| Crystal | Space group | Case | Functional | Work function [eV] | observed |
|---|---|---|---|---|---|
| CuAl₅ | P2/m, monoclinic | (001)-oriented surface, 6.7 Å thick film | DFT-LDA | 4.2 | - |
| LiPd₂Sb | Fm3̄m, cubic | (110)-oriented surface, 6.8 Å thick film | WC | 4.1 | - |
| L12 ScPd₃ | Pm3̄m, cubic | (111)-oriented surface, 6.8 Å thick film | GGA-PBEsol | 4.6 | - |
| LaY₃P₄ | I4/mmm, tetragonal | (100)-oriented surface, 11.6 Å thick film | GGA-PBE | 3.8 | - |
| Ru₂Si | Pnma, orthorhombic | (001)-oriented surface, 11.1 Å thick film | GGA-PBEsol | 4.7 | - |
| pyrite-type palladium diselenide | - | (111)-oriented surface, 3.6 Å thick film | r²SCAN | 5.3 | PdSe2 (puckered pentagonal layered, Pbca): work function 4.88 eV (film, 20 layers, Kelvin probe force microscopy) |
| hexagonal vanadium disilicide | - | (0001)-oriented surface, 4.2 Å thick film | PW91 | 4.4 | VSi2 (P6222): work function 3.2 eV (298 K) |
| CoNi3B2 | Fmm2 | (110) surface, 5.4 Å film | GGA-PBE | 4.8 | - |
| CoCuAl | F4̄3m, cubic | (110)-oriented surface, 7.7 Å thick film | GGA-PBEsol | 4.5 | - |
| α′-CoFe | - | (110)-oriented surface, 4.0 Å thick film | GGA-PBE | 4.5 | - |
| aluminium | - | (110)-oriented surface, 8.5 Å thick film | GGA-PBEsol | 4.0 | work function 4.28 eV (fcc, (110) face) |
| Si₅C₂Ge₃ | Imm2, orthorhombic | (100)-oriented surface, 7.0 Å thick film | GGA-PBEsol | 4.7 | - |